DFT results

Calculations on monoclinic Al$_7$S$_4$Se$_2$SnTe$_2$ (#8) (far pair) with PBE+D3(BJ) yield a minimum Sn–Sn separation of 4.331 Å. Calculations on Li2CS3 (C2/c) with DFT-PBEsol yield a directional harmonic mean hole mass ⟨1/m$_h$*⟩⁻¹ of 1.887 m_e. Calculations on orthorhombic NiPdSi$_2$ (#31) with DFT-PBE yield an enthalpy of formation of -0.45 eV/atom. Calculations on a nanosheet of 2H-S$_2$Sn (#164) (4 layers) with r2SCAN+rVV10 yield an electron affinity of 5.19 eV. Experiment gives S2Sn (P-3m1) an electron affinity of 4.2 eV. With PBE+D3(BJ), we obtain for BeBrCl (Ima2) a mean separation ⟨d⟩ between bromine and its 2 closest neighbors of 2.189 Å. Calculations on a nanosheet of trigonal GaInS$_2$ (#164) (3 layers) with HSE06@PBE (remark: doubtful) yield an electron affinity of 4.02 eV. Calculations on the (110) face of B2 AlRh (8.5 Å film) with DFT-PBE yield an E$_{surf}$ of 1.82 J m⁻². Calculations on tetragonal InLi$_3$ (#139) with DFT-PBE yield an a-axis lattice constant of 4.215 Å, a cell length c of 8.337 Å, a crystallographic density D$_x$ of 3.041 g cm⁻³, a mean nearest-neighbour (NN) spacing of 2.964 Å and a shortest interatomic distance of 2.964 Å. Calculations on Ag$_\text{Sr}$ in rock salt OSr (#225) (12.5% Ag) with DFT-PBEsol yield an a-axis lattice constant of 5.081 Å, a doped-site bond distance d$_{avg}$, averaged over the 6 nearest neighbours of 2.576 Å and a ΔV$_{atom}$/V$_{atom}$ of -3.095 %. Calculations on neutral O$_\text{i}$ in omega-phase Ti (36-atom cell, from the pure elements) with DFT-PBEsol yield a defect formation enthalpy ΔH$_f$ of -5.87 eV. With PET-MAD-S 1.6 (machine-learned potential), we obtain for trigonal N$_3$Sc$_2$Y (#164) a stiffness matrix element C44 of 146.3 GPa. Calculations on the (001) surface of InAs (Pa-3) (7.4 Å film) with DFT-PBE (remark: doubtful: the cells may differ in a second way, such as a distortion that only some of them made, so their differences needn't come from the stated change) yield an ionization energy of 5.11 eV. Experimentally, InAs (F-43m) has an ionisation energy of 5.3 eV (photoemission threshold). With DFT-PBEsol, we obtain for tetragonal Pb$_5$S$_2$Se$_2$Te (#107) a mean atomic volume of 28.4 Å³ per atom. Calculations on a sheet of VSe2 (under +1.5% of biaxial strain in its plane) with RPBE (remark: not the ground state) yield a workfunction of 4.84 eV. With DFT (LDA), we obtain for MgO a computed E$_{gap}$ of 4.82 eV. Experiment gives it a band gap of 8.0 eV (NaCl type). With SCAN, we obtain for neutral Ge$_\text{Te}$ (next to 3 Sb and 3 Te) in rhombohedral GeSb$_2$Te$_4$ (#166) (28-atom cell) a density of states within about 0.4 eV of the Fermi energy of 0.405 states/eV per atom. With GLLB-SC, we obtain for Si$_\text{Hf}$ in t-HfO$_2$ (under +3% of biaxial strain in the (001) plane, 12.5% Si) a computed largest E$_g$ near the Fermi energy of 6.811 eV and a computed energy gap between occupied and unoccupied states of 6.811 eV. In the lab, undoped HfO2 (amorphous) shows a band gap of 5.7 eV (electron energy loss spectroscopy). With optB88-vdW, we obtain for the (100) face of tetragonal Ge$_3$LaRh (#107) (6.7 Å film) a computed E$_{gap}$ of 0.00 eV. Measurements on bulk Ge3LaRh (I4mm) find a band gap of 0 eV (a metal, no gap). With DFT-PBEsol, we obtain for a neutral Se vacancy in Mn2TeSe (R-3m) (28-atom cell, from the pure elements) (remark: doubtful) a defect formation enthalpy ΔH$_f$ of 2.76 eV. Calculations on Fe substituting for Co in ZrCoBi (F-43m) (12.5% Fe) with DFT-PBEsol yield a computed largest E$_g$ near the Fermi energy of 0.678 eV and a computed energy gap between occupied and unoccupied states of 0.000 eV. Calculations on monoclinic In$_2$Li$_2$S$_3$Se (#5) with DFT-HSE06 yield a computed largest E$_g$ near the Fermi energy of 3.062 eV and a computed energy gap between occupied and unoccupied states of 3.062 eV. With DFT-PBEsol, we obtain for the (10-10) face of AlNZr$_2$ MAX phase (5.6 Å film) an E$_{surf}$ of 2.17 J m⁻². With DFT-PBE, we obtain for the (110) face of orthorhombic B$_2$FeNi$_3$ (#42) (7.3 Å film) a workfunction of 4.62 eV. Calculations on a (010) slab of CoTe$_2$ (about 9 Å thick, with S for the outermost Te) with DFT-PBE yield a mean nearest-neighbour (NN) spacing of 2.402 Å, a height difference Δz between the highest and lowest atoms of 7.345 Å and a shortest interatomic distance between a substituted site and the remainder of the film of 2.202 Å. With vdW-DF-cx, we obtain for a nanosheet of monoclinic AlBr$_4$Tl (#12) (2 layers) (remark: doubtful) a directional harmonic mean hole mass ⟨1/m$_h$*⟩⁻¹ of 0.726 m_e. Calculations on neutral Ge$_\text{C}$ (site 2 of 2) in trigonal CGeSi$_2$ (#156) (32-atom cell) with r2SCAN+D3(BJ)-ATM yield a density of states within about 0.4 eV of the Fermi energy of 0.102 states/eV per atom. With DFT-PBEsol, we obtain for monoclinic AlO$_4$P (#4) a mean atomic volume of 14.1 Å³ per atom. Experimentally, AlO4P (P3221) has a volume of 12.88 Å³/atom (298 K, diffraction). Calculations on N$_\text{C}$ in trigonal CNb$_2$ (#164) (1 in 9) with DFT-PBE yield a substitutional energy of -1.10 eV. With optB88-vdW, we obtain for monoclinic GeSi$_7$ (#8) a computed largest E$_g$ near the Fermi energy of 0.465 eV and a computed energy gap between occupied and unoccupied states of 0.465 eV. Calculations on the (11-20) face of trigonal AsGa$_2$P (#156) (9.8 Å film) with DFT-PBEsol yield an ionization energy of 5.26 eV. Calculations on triclinic CuLiNaO$_8$W$_2$ (#1) with DFT-r2SCAN yield a computed E$_{gap}$ of 1.26 eV. Calculations on Sb$_\text{Se}$ (next to 3 Cd and 1 Hg) in monoclinic Cd$_2$Hg$_3$Se$_2$Te$_3$ (#8) (1 in 6) with DFT-r2SCAN yield an a-axis lattice constant of 15.10 Å, a lattice constant b of 4.549 Å, a cell length c of 11.09 Å, a doped-site bond distance d$_{avg}$, averaged over the 4 nearest neighbours of 2.744 Å and a ΔV$_{atom}$/V$_{atom}$ of 0.860 %.